DFT results

With DFT (LDA), we obtain for ordered In0.25Al0.75As (R3m, No. 160) a volume per atom of 23.5 Å^3/atom.
Calculations on zinc-blende BP (F-43m) with DFT-PBEsol yield a lattice thermal conductivity (κ_xx + κ_yy + κ_zz)/3 at 300 K of 498.4 W/(m K) and an orientation-averaged phonon thermal conductivity at 300 K for isotopically pure material of 557.8 W/(m K). Experiment gives it a thermal conductivity of 350 W/(m K) (300 K).
With DFT (LDA), we obtain for antifluorite magnesium stannide (remark: doubtful) a density of states N(E) averaged over approximately E_F ± 0.2 eV of 0.086 states/eV per atom.
Calculations on Mg2TiSiO6 (R3, No. 146) with DFT (LDA) (remark: doubtful) yield a directionally averaged hole effective mass (harmonic mean) of 1.571 m_0.
With DFT-PBEsol, we obtain for CdZn2S3 (cadmium zinc sulfide) (I-4m2, No. 119) a m_e* of 0.15 m_0.
With DFT (LDA), we obtain for TiMoN2 (titanium molybdenum nitride) (P-6m2, No. 187) a density of states N(E) averaged over approximately E_F ± 0.2 eV of 0.351 states/eV per atom and a Fermi velocity averaged over the Fermi surface of 2.077 10⁵ m/s.
Calculations on intermetallic Au2PdSn (P-6m2, No. 187) with DFT-r2SCAN yield a ΔE_f of -0.01 eV atom⁻¹.
With DFT-r2SCAN, we obtain for CuTiS2 (P-3m1) a ρ_0λ within the basal plane of 9.194 10⁻¹⁶ Ω m² and a c-axis resistivity scaling figure of merit (ρ_0λ) of 41.46 10⁻¹⁶ Ω m².
With r²SCANh, we obtain for rock-salt LiBr (Fm-3m) a computed energy band gap of 6.69 eV. As measured, LiBr (Fm-3m) has a band gap of 7.6 eV (NaCl structure).
Calculations on VFe2In (Fm-3m) with DFT-PBEsol (remark: without LO-TO splitting) yield a top zone-centre optical mode of 269 cm-1.
Calculations on B4 magnesium selenide (at 1.5 GPa) with DFT (LDA) yield a computed energy band gap of 2.65 eV. As measured, MgSe (zincblende, F-43m) at ambient pressure has a band gap of 4.0 eV.
Calculations on TaVC (tantalum vanadium carbide) (P3m1, No. 156) with optB86b-vdW yield a density of states N(E) averaged over approximately E_F ± 0.2 eV of 0.387 states/eV per atom and a Fermi velocity averaged over the Fermi surface of 2.560 10⁵ m/s.
Calculations on alpha-LiFeO2-type lithium indium oxide (+2% biaxial strain in the (001) plane) with PBE+D3 yield a m_e* of 0.30 m_0.
With DFT (LDA), we obtain for B1 zirconium monocarbide (+3% biaxial strain in the (001) plane, other dimensions held) a density of states N(E) averaged over approximately E_F ± 0.2 eV of 0.154 states/eV per atom, a Fermi velocity averaged over the Fermi surface of 5.408 10⁵ m/s, a strain energy of 38.44 meV per atom and an average in-plane stress (tensile positive) of 15.97 GPa.
With DFT (LDA), we obtain for full-Heusler ScNi2In a volume per atom of 14.3 Å^3/atom.
Calculations on B2 RuZr with DFT-PBEsol yield a single-crystal elastic constant C44 of 69.58 GPa, a Poisson's ratio (Hill) of 0.310, a longitudinal wave velocity of the polycrystalline aggregate of 5.771 km/s, a S-wave velocity of the polycrystalline material of 3.026 km/s and a θ_D from elastic constants of 392.7 K.